## CsSCN (space group Pnma)
r²SCAN+D3 results
mean atomic volume: 26 Å³/atom
experiment: volume 26.31 Å³/atom (diffraction)

## Bi4Si3O12 (space group I-43d)
AM05 results
mean atomic volume: 15 Å³/atom
experiment: volume 14.32 Å³/atom (diffraction)

## Fe2MnGa (space group Fm-3m)
BLYP results
mean atomic volume: 12 Å³/atom

## alpha-ThC2 (space group C2/c)
rev-vdW-DF2 results
mean atomic volume: 15 Å³/atom
experiment: volume 14.69 Å³/atom (diffraction)

## Tl4PbTe3 (space group I4/mcm)
BLYP results
mean atomic volume: 38 Å³/atom
experiment: volume 31.96 Å³/atom (diffraction)

## GdScS3 (space group Pnma)
r2SCAN results
mean atomic volume: 22 Å³/atom
experiment: volume 21.24 Å³/atom (diffraction)

## 1T-TiTe2
optB86b-vdW results
mean atomic volume: 26 Å³/atom
experiment: volume 26.76 Å³/atom (diffraction)

## Li2In2GeSe6 (space group Cc)
vdW-DF3-opt2 results
mean atomic volume: 26 Å³/atom
experiment: volume 25.68 Å³/atom (296 K, diffraction)

## CoB (space group Pnma)
vdW-DF-cx results
mean atomic volume: 8 Å³/atom
experiment: volume 7.86 Å³/atom (diffraction)

## CeSn3 (space group Pm-3m)
revPBE+D3 results
mean atomic volume: 25 Å³/atom
experiment: volume 26.14 Å³/atom (diffraction)

## rhombohedral perovskite CsGeCl3
SCAN results
mean atomic volume: 32 Å³/atom

## Ti2AlC MAX phase (space group P63/mmc)
LAK results
mean atomic volume: 14 Å³/atom